Compound  Space group  lab value  Functional  Result
rock salt lithium chloride  -  -  DD-r2SCANH  smallest vertical gap relative to the band gap E_g, both from DD-r2SCANH 0.00 eV
Ga(NH2)F2  C2/m  -  HSE06+D3  computed bandgap 6.54 eV
LuRh2 Laves phase  -  -  PBEsol  phonon-limited temperature coefficient of resistivity α (300 K) 0.36 % per K
Sr2RuH4  P4/mmm  -  r2SCAN  magnetization M 0.00 Bohr magnetons per atom
diboron trioxide (B2O3)  C2  B2O3 (P3121): volume 9.05 Å³/atom (diffraction)  r2SCAN+rVV10  volume 13.6 A^3/atom
LiThB  P-62m  -  r2SCAN  ρ_ph(300 K) along the best-conducting direction (r2SCAN) 103.80 micro-ohm cm; r2SCAN electrical resistivity anisotropy ratio (max/min) 1.65; phonon-limited resistivity at 77 K from the Ziman formula (r2SCAN) 19.27 micro-ohm cm; temperature coefficient of the phonon-limited resistivity at 300 K in r2SCAN 0.39 % per K; Drude relaxation time at 300 K (r2SCAN) 12.3 fs; ħω_p (r²SCAN) 1.68 eV
RbNa2TaS4  I-42m  -  r2SCAN  formation energy -1.40 eV per atom
francium hydride (FrH)  Pm-3m  -  r2SCAN+rVV10  magnetization M 0.00 Bohr magnetons per atom
KNO  P-1  -  r2SCAN, of the electrons alone, at long wavelengths  real part of the refractive index 1.592; n_max − n_min 0.296
Pt2O3F2  C2/m  -  r2SCAN  calculated density 9.53 g cm⁻³; cohesive energy 3.93 eV per atom; electronic density of states at the Fermi level N(E_F) 0.21 per eV per atom
LiPdSi  F-43m  -  r2SCAN  volume 15.5 A^3/atom
Sr2Cu3O5  Immm  -  rev-vdW-DF2  magnetization M 0.00 Bohr magnetons per atom